We ran vdW-DF3-opt2 on CoAlGe in Imma (remark: doubtful: it includes the strain energy of another functional's geometry) and found that its energy per atom referenced to the P4/nmm atomic arrangement is -20.76 meV per atom. When CdZnPbSe4 in I-4 (on the lattice of CdZnSnSe4) is calculated with DFT (PBEsol) (remark: doubtful: the gap is so narrow that the bands may be crossed or inverted), the calculated band gap is 0.1 eV. When AgHg2GaS4 in I-42m is calculated with DFT-LDA, the calculated Eg^dir is 0.252 eV. When SnPt2S2Se4 in P3m1 (-1.2% uniaxial strain along [1-100]) is calculated with r2SCAN+D3(BJ), the ⟨ε⊥⟩ is 0.524 %. We ran HSE06 hybrid DFT on Cs3NaNb4O12 in Im-3m and found that its average electron effective mass is 0.41 m_e. Measurements on unstrained FeCo2Ge (Fm-3m) find a saturation moment per atom of 1.42 μB (polycrystal, saturation magnetisation at 5 K). We ran DFT (PBEsol) on full-Heusler FeCo2Ge (+2% biaxial strain in the (001) plane, other dimensions held) and found that its magnetic moment is 1.4 Bohr magnetons per atom. We ran r2SCAN meta-GGA on Zn5In2S8 in I-4m2 (-0.8% uniaxial strain along [110]) and found that its average electron effective mass is 0.20 m_e. We ran TASK on Zn3Al2Se6 in R3 and found that its calculated Eg^dir is 3.359 eV. When Sr4Zr4O11 in Amm2 is calculated with HSE06 hybrid DFT, the calculated Eg^dir is 1.228 eV and the median optical transition energy is 7.347 eV. We ran PET-OMAD-S (machine-learned potential) on Cs2K2CdAsP in R-3m (R-3m order with 100% unlike pairs) and found that its K0 is 15 GPa. We ran PBEsol+DMFT on Hf4FeCuP2 in Pm and found that its maximum dynamically screened moment of a d shell in the paramagnetic state is 0.355 Bohr magnetons, its highest instantaneous on-site magnetic moment of the d electrons is 1.762 Bohr magnetons and its quasiparticle mass renormalization is 1.166. We ran PET-OMat-S (machine-learned potential) on ZnNi3S4 in P-43m and found that its aggregate compressional wave velocity VP is 3.799 km s⁻¹, its isotropic aggregate VS is 2.057 km s⁻¹ and its Debye temperature ΘD from the average sound velocity is 267.8 K.